DFT results

Task: estimate the r²SCAN result for ordered In0.75Ga0.25P [No. 160].
Answer: calculated band gap 0.90 eV
As measured, In0.75Ga0.25P (P63mc) has a band gap of 1.6 eV (nanostructure, 10 K, photoluminescence assigned to band-to-band emission).

Task: estimate the PBE0 result for normal spinel SnMg2O4.
Answer: calculated band gap 4.25 eV

Task: estimate the HSE06@PBE result for PtZrS4 [No. 10] (-3% biaxial (100) strain at constant perpendicular cell length).
Answer: calculated band gap 0.93 eV

Q: What does mBJ give for Hf2BiKO6 [No. 38] (pressure: 8 GPa)?
A: The calculated band gap is 4.95 eV.

Q: What does r2SCAN+rVV10 give for ZnO [No. 166]?
A: The calculated band gap is 1.53 eV.
Experimentally, ZnO (P63mc) has a band gap of 3.2 eV (bulk).

Q: What does PBEsol give for SnPb4S4Te [No. 160] ([010] axis strained uniaxially by +3%)?
A: The calculated band gap is 0.00 eV.

Q: What does optB86b-vdW give for InSc2BiN4 [No. 123] (+2% (001) biaxial strain)?
A: The calculated band gap is 0.00 eV.

Task: estimate the r²SCAN result for CdPbS2 [No. 31].
Answer: calculated band gap 1.36 eV

Q: What does HSE03 give for CdCl2 [R-3m]?
A: The calculated band gap is 4.61 eV.
When it is measured, the band gap is 6.4 eV (single crystal, near-normal-incidence reflectance).

Q: What does PBE give for GaIn2YP4 [No. 25]?
A: The calculated band gap is 0.00 eV.

Q: What does HSE03 give for TiO2 [No. 154] (+2.4% (0001) biaxial strain)?
A: The calculated band gap is 4.51 eV.
Experiment gives unstrained TiO2 (anatase, I41/amd) a band gap of 3.2 eV.

Q: What does r²SCAN give for SnSc6B2Sb [No. 123]?
A: The calculated band gap is 0.00 eV.

Task: estimate the r2SCAN+rVV10 result for α-CsPbI3 [Pm-3m] (at 4 GPa).
Answer: calculated band gap 0.98 eV

Task: estimate the GW (G0W0 from PBE) result for AlInO3 [No. 194] (fixed InGaO3 cell).
Answer: calculated band gap 3.49 eV

Q: What does LDA give for ZrNiCu [P-62m] (+1.5% uniaxial strain along [1-100], other dimensions held)?
A: The calculated band gap is 0.00 eV.

Q: What does GW (G0W0 from PBE) give for ZnSiN2 [No. 156] (+0.75% (0001) biaxial strain)?
A: The calculated band gap is 1.45 eV.

Q: What does PBE give for Hf3Ta2Se8Te2 [P3m1] (at 2 GPa)?
A: The calculated band gap is 0.00 eV.

Task: estimate the HSE06@PBE result for a two-dimensional crystal of GeBi2Te4 (+0.8% in-plane biaxial strain).
Answer: calculated band gap 0.76 eV

Q: What does SCAN give for NbP [No. 109] ([001] axis strained uniaxially by +2%)?
A: The calculated band gap is 0.00 eV.
Measurements on unstrained NbP (I41md) find a band gap of 0 eV (a metal, no gap).

Q: What does HSE06@PBE give for AlGaAsSb [No. 160] (+1.5% (0001) biaxial strain)?
A: The calculated band gap is 0.91 eV.

Q: What does HSE06@PBE give for GaPO4 [No. 82] ([110] axis strained uniaxially by +1.2%)?
A: The calculated band gap is 6.79 eV.
In experiments on unstrained GaPO4 (P3121), the band gap is 7.1 eV.

Task: estimate the r²SCAN result for BiCo2CuO4 [No. 12] (pressure: 20 GPa).
Answer: calculated band gap 0.00 eV

Q: What does r²SCAN give for cubic perovskite RuSrO3 (pressure: 10 GPa)?
A: The calculated band gap is 0.00 eV.
In the lab, RuSrO3 (Pnma) at ambient pressure shows a band gap of 0 eV (a metal, no gap).

Q: What does GW (G0W0 from PBE) give for AlGa2P3 [No. 156] (+2% [0001] uniaxial strain, lateral dimensions fixed)?
A: The calculated band gap is 2.16 eV.